According to DFT (PBEsol), MgZnO2 (C2/m) has a lattice constant a of 9.951 Å, a lattice constant b of 3.002 Å, a lattice constant c of 5.183 Å, a density of 5.301 g/cm³, a mean distance to the nearest neighbour of 2.108 Å and a β of the conventional cell of 99.99 °.
At the DFT-LDA level, the (010) facet of Nb2WMo (Cmmm) (9.1 Å film) shows a work function of 4.80 eV.
According to DFT (PBEsol), Al2GaPAs2 (P1) (remark: doubtful) has a mean electron effective mass of 0.33 m_e.
At the SevenNet-0 (machine-learned potential) level, the (111) surface of CoCu3 (Pm-3m) (6.1 Å film) shows a surface energy of 1.46 J/m2.
At the DFT-LDA level, the (11-20) facet of InAl2P2As (P3m1) (10.0 Å film) shows an ionization energy of 5.51 eV.
According to DFT (PBEsol), the (11-20) facet of SiGe (R-3m) (3.9 Å film, hydrogen-capped) has an ionization energy of 4.97 eV.
At the r2SCAN+D3(BJ) level, a neutral O interstitial in PdHf2 (Fm-3m) (24-atom cell) shows a density of states within about 0.4 eV of the Fermi level of 1.098 states/eV per atom.
At the PBE+D3(BJ) level, HfSeTe (P3m1) shows a density of states within about 0.4 eV of the Fermi level of 0.223 states/eV per atom.
According to PBE0@PBE, the (110) facet of zinc blende GaP (9.7 Å film) has an electron affinity of 3.78 eV. In the lab, it shows an electron affinity of 3.74 eV ((110) face, photoemission ionisation energy less the band gap).
According to HSE06@PBE, a two-dimensional crystal of WO2Cl2 (Pmc21) (1 layer) has an electron affinity of 5.67 eV.
At the DFT (PBEsol) level, a neutral platinum antisite on the bismuth site (PtBi) (site 3 of 3) in Pt4Bi7Sb (R3) (24-atom cell, from the pure elements) shows a formation energy of 1.66 eV.
At the r2SCAN meta-GGA level, phosphorus replacing carbon (PC) (next to 6 Ta) in Zr3Ta4C7 (C2/m) (14.3% P) shows a lattice constant a of 14.39 Å, a lattice constant b of 3.271 Å, a lattice constant c of 8.093 Å, a mean distance from the doped site to its 6 nearest neighbours of 2.489 Å and a change in volume per atom of 6.266 %.
At the DFT-LDA level, epsilon-GaSe shows a calculated band gap of 0.52 eV. In experiments on GaSe (P-6m2), the band gap is 2.0 eV (300 K).
At the DFT (PBE) level, a neutral cadmium vacancy (VCd) in Cd2SnSe3 (P-3m1) (24-atom cell) shows a density of states within about 0.4 eV of the Fermi level of 0.206 states/eV per atom.
According to DFT (PBEsol), the (110) facet of Mn2CoPd (P4/mmm) (6.2 Å film) has a surface energy of 2.16 J/m2.
According to DFT (PBE), the (11-20) facet of Hg2SSe (P3m1) (6.5 Å film) has an electron affinity of 4.53 eV.